{"compound": "BaCeO2F2", "space_group": "R3m", "system": "(11-20) surface, 4.1 Å film", "method": "HSE03", "electron affinity [eV]": 2.3}
{"compound": "Be2Cd3S4Te(100)", "space_group": "I-4m2", "system": "3.9 Å thick film", "method": "DFT (PBEsol)", "electron affinity [eV]": 3.1}
{"compound": "aluminium arsenide (AlAs)", "system": "(110) facet, 14.2 Å thick film", "method": "HSE06@PBE", "electron affinity [eV]": 4.2, "lab value": "AlAs (zincblende, F-43m): electron affinity 3.5 eV (298 K)"}
{"compound": "rock-salt calcium monoselenide(110)", "space_group": "Fm-3m", "system": "6.3 Å thick film", "method": "hybrid DFT (HSE06)", "electron affinity [eV]": 2.5, "lab value": "CaSe (Fm-3m): electron affinity 2.32 eV (temperature dependence of conductivity and thermionic emission)"}
{"compound": "α-SnO", "space_group": "P4/nmm", "system": "sheet, 1 layer", "method": "r²SCAN+D3(BJ)", "electron affinity [eV]": 2.3, "lab value": "SnO (P4/nmm): electron affinity 3.8 eV (printed film about 4 nm thick, UPS)"}
{"compound": "Ga2AlAs2Sb(11-20)", "space_group": "P3m1", "system": "8.3 Å thick film", "method": "DFT (PBE)", "electron affinity [eV]": 4.0}
{"compound": "Sb2Se3", "space_group": "Pnma", "system": "sheet, 4 layers", "method": "HSE06@PBE", "electron affinity [eV]": 4.0, "lab value": "Sb2Se3 (Pnma): electron affinity 4.15 eV"}
{"compound": "rhombohedral GeSe", "space_group": "R3m", "system": "(11-20) surface, 9.8 Å film", "method": "DFT-LDA", "electron affinity [eV]": 4.4, "lab value": "GeSe (Pnma): electron affinity 4.27 eV (ionisation energy less the band gap)"}
{"compound": "WSSe", "space_group": "R3m", "system": "2D sheet, number of layers: 4", "method": "DFT (r2SCAN)", "remark": "doubtful", "electron affinity [eV]": 3.3}
{"compound": "6H-cadmium diiodide", "space_group": "P3m1", "system": "2D sheet, number of layers: 2", "method": "DFT-LDA", "electron affinity [eV]": 4.1}
{"compound": "chalcopyrite zinc silicon diphosphide(110)", "space_group": "I-42d", "system": "9.6 Å thick film", "method": "DFT (PBE)", "electron affinity [eV]": 4.6}
{"compound": "ordered Mg0.5Zn0.5Se(11-20)", "space_group": "R3m", "system": "12.4 Å thick film", "method": "DFT-LDA", "electron affinity [eV]": 4.2}
{"compound": "Ga2GeSiO7(010)", "space_group": "Cm", "system": "4.1 Å thick film", "method": "PBE+D3(BJ)", "electron affinity [eV]": 5.5}
{"compound": "ZnSn3O4", "space_group": "I4mm", "system": "sheet, 2 layers", "method": "r²SCAN+D3(BJ)-ATM", "remark": "doubtful", "electron affinity [eV]": 3.7}
{"compound": "diantimony trisulfide (Sb2S3)", "space_group": "C2/m", "system": "2D sheet, number of layers: 2", "method": "PBEsol+D3(BJ)", "electron affinity [eV]": 4.9}
{"compound": "SrCu2S2(101)", "space_group": "I4/mmm", "system": "10.7 Å thick film", "method": "r²SCAN0", "electron affinity [eV]": 3.0}
{"compound": "LiAlO2", "space_group": "P41212", "system": "(001) surface, 7.8 Å film", "method": "revTPSS", "electron affinity [eV]": 2.3}
{"compound": "scheelite-type lead tungsten oxide(001)", "space_group": "I41/a", "system": "9.2 Å thick film", "method": "DFT (PBEsol)", "electron affinity [eV]": 4.1}
{"compound": "bulk Janus 3R-MoSSe", "system": "2D sheet, layer count 1", "method": "rVV10", "remark": "doubtful", "electron affinity [eV]": 3.9}
{"compound": "rock-salt sodium iodide(110)", "system": "11.3 Å thick film", "method": "DFT (PBE)", "electron affinity [eV]": 2.3, "lab value": "NaI (Fm-3m): electron affinity 1.5 eV"}
{"compound": "ordered MgSn0.5Si0.5N2(100)", "space_group": "I-4", "system": "4.7 Å thick film", "method": "DFT (PBE)", "electron affinity [eV]": 3.7}
{"compound": "InAl2P2As(100)", "space_group": "Imm2", "system": "8.0 Å thick film", "method": "DFT (PBE)", "electron affinity [eV]": 4.2}
{"compound": "1T-hafnium(IV) selenide", "system": "2D sheet, number of layers: 2", "method": "HSE06@PBE", "electron affinity [eV]": 4.7}
{"compound": "cadmium(II) telluride (CdTe)", "system": "(110) facet, 9.4 Å thick film", "method": "PBE+D3(BJ)", "electron affinity [eV]": 3.9, "lab value": "CdTe (F-43m): electron affinity 4.28 eV"}